Measurements on EuTe (Fm-3m) find a band gap of 2.0 eV. At the rVV10 level, rock-salt EuTe shows a calculated bandgap of 0.00 eV. Measurements on VNa3B6O13 (P212121) find a volume of 10.77 Å³/atom (273 K, diffraction). According to BLYP, VNa3B6O13 in P2_12_12_1 (remark: it relaxed far from the starting structure) has a V/N of 11.6 Å³ per atom. At the HSE06+D3 level, tetragonal KO2 in I4/mmm (remark: in its own antiferromagnetic order) shows a total magnetic moment per atom of 0.00 μB per atom. As measured, ZnCs2Ge3S8 (phase not stated) has a band gap of 3.32 eV. According to revPBE, ZnCs2Ge3S8 in P2_1/c (remark: it relaxed far from the starting structure) has a calculated bandgap of 2.23 eV. According to HSE06+D3, V4Ba3O13 in C2/c has a calculated bandgap of 4.74 eV. As measured, Zn3P2 (P42/nmc) has a Debye temperature of 284 K (300 K). At the PBE0 level, α-Zn3P2 in P4_2/nmc shows a T_D of 364 K. According to GGA-PBEsol, LiYbW2O8 in P2/c has a calculated bandgap of 0.00 eV. Experimentally, YN (Fm-3m) has a band gap of 1.5 eV. According to r²SCAN0, B1 YN (based on the r2SCAN crystal structure) has a calculated bandgap of 2.04 eV.